Calculated properties

DFT-PBEsol predicts that Co2NiAg (P3m1) (uniaxially strained by +1% along [0001]) has a density of states within about 0.2 eV of the Fermi energy of 1.074 states/eV per atom, a spin polarization near the Fermi level of -69.52 %, a maximum local spin moment of 1.685 μ_B, a ΔE vs. the undeformed cell of 0.909 meV atom⁻¹ and a σ_uniaxial (tensile > 0) of 2.449 GPa.
DFT (LDA) gives a freestanding sheet of SnSeTe a density of states within about 0.2 eV of the Fermi energy of 0.409 states/eV per atom.
DFT-r2SCAN predicts that Nb3Mo3Al2 (Pmm2) (uniaxially strained by +0.8% along [100]) has a density of states within about 0.2 eV of the Fermi energy of 0.883 states/eV per atom, a ΔE vs. the undeformed cell of 0.801 meV atom⁻¹ and a σ_uniaxial (tensile > 0) of 2.130 GPa.
DFT-PBEsol gives GdPd3 (Pm-3m) (+1.6% biaxial strain in the (110) plane, other dimensions held) (remark: doubtful) a density of states within about 0.2 eV of the Fermi energy of 0.439 states/eV per atom and a spin polarization near the Fermi level of -2.68 %.
DFT-PBEsol predicts that V6PN2 (P-31m) has a density of states within about 0.2 eV of the Fermi energy of 0.723 states/eV per atom, a shear modulus (VRH average) of 80.42 GPa, an E_Hill of 216.3 GPa, an elastic constant C11 of 335.1 GPa, an elastic constant C12 of 195.2 GPa and an elastic constant C13 of 179.0 GPa.
DFT-PBE predicts that NbV (Pm-3m) has a density of states within about 0.2 eV of the Fermi energy of 1.829 states/eV per atom, an average band velocity magnitude at EF of 3.922 10⁵ m/s, a spin polarization near the Fermi level of -11.44 %, a shear modulus (VRH average) of 22.37 GPa, an E_Hill of 64.31 GPa and an elastic constant C11 of 247.1 GPa. When NbV (alloy, Im-3m) is measured, the shear modulus is 39.7 GPa (Hill average of constants from in-situ neutron diffraction) and the Young's modulus is 109.7 GPa (Hill average of constants from in-situ neutron diffraction).
DFT-PBE predicts that AgIn (P-6m2) (biaxial ε∥ = -2%, (11-20) plane) has a density of states within about 0.2 eV of the Fermi energy of 0.314 states/eV per atom, an average band velocity magnitude at EF of 11.18 10⁵ m/s and a mean in-plane normal stress in the tension-positive convention of -1.247 GPa.
DFT (LDA) gives CoPt2Ni (P3m1) (biaxial ε∥ = -1.5%, (0001) plane) a density of states within about 0.2 eV of the Fermi energy of 1.191 states/eV per atom, an average band velocity magnitude at EF of 3.237 10⁵ m/s, a spin polarization near the Fermi level of -65.38 % and a maximum local spin moment of 1.883 μ_B.